| Compound | Symmetry | System | Theory | Remark | Result | experiment |
|---|---|---|---|---|---|---|
| monoclinic zirconium oxide | - | (010)-plane biaxial strain: -0.5% | PBE | - | a 5.166 angstrom; lattice constant b 5.267 angstrom; c-axis lattice parameter 5.353 angstrom; mass density 5.701 g/cm³; ⟨dNN⟩ 2.097 angstrom; minimum distance from O to its nearest neighbors 2.063 angstrom | ZrO2 (P21/c): a = 5.148, b = 5.203, c = 5.316 Å (on the paper's own axes); unstrained ZrO2 (baddeleyite, P21/c): density = 5.82 g/cm³ (mineral) |
| YRu4Al8 | I4/mmm, tetragonal | - | PBEsol | - | DOS near EF (about ±0.4 eV) 0.717 states/eV per atom | - |
| rutile hafnium dioxide | - | - | r2SCAN | doubtful: two programs disagree under PBEsol | shear modulus (VRH average) 112.2 GPa; Young's modulus (Voigt–Reuss–Hill average) 290.5 GPa; elastic modulus C33 506.7 GPa; VRH Poisson's ratio 0.294 | HfO2 (P21/c): shear modulus = 109.2 GPa (powder, sonic resonance at room temperature); HfO2 (phase not stated): Young's modulus = 220 GPa, Poisson's ratio = 0.25 (bulk value) |
| ordered CoNiSi0.5Ge0.5 | P-6m2, hexagonal | pressurized to 4 GPa | PBE | - | volume 11.1 Å^3/atom | - |
| Mn2HgSeTe2 | P3m1 | on the lattice of Zn2HgSeTe2 | PW91 | - | DOS near EF (about ±0.2 eV) 0.313 states/eV per atom; spin polarisation of the electronic states near the Fermi level -43.95 %; largest on-site spin moment 4.223 Bohr magnetons | - |
| LaPt | Cmcm, orthorhombic | at the lattice parameters of LaAu | WC | - | calculated band-gap energy 0.00 eV | unstrained LaPt (Cmcm): band gap = 0 eV (a metal, no gap) |
| CoPdBr4 | - | nanosheet | PBEsol | - | WF 5.38 eV | - |
| PbGa2H2 | P-3m1, trigonal | - | PET-OMat-S (machine-learned potential) | - | lowest optical phonon frequency at Γ (imaginary shown as negative) -64.33 1/cm | - |
| SnTiS2Se2 | P3m1, trigonal | - | PBE+D3(BJ) | - | E_f -0.63 eV/atom | - |
| HfNbTi2Si4 | Pmmm, orthorhombic | - | r2SCAN | - | a 3.648 angstrom; lattice constant b 4.514 angstrom; c-axis lattice parameter 7.558 angstrom; mass density 6.397 g/cm³; ⟨dNN⟩ 2.601 angstrom; minimum distance from Si to its nearest neighbors 2.568 angstrom | - |
| ordered Hf0.5Ti0.5Si | Cmmm, orthorhombic | - | PBEsol | doubtful | mean magnitude of the group velocity on the Fermi surface 4.043 10⁵ m/s | - |
| TiVO4 | P-421m, tetragonal | uniaxially strained by -3% along [001] | PBE | - | total magnetic moment per atom 0.17 μB per atom | - |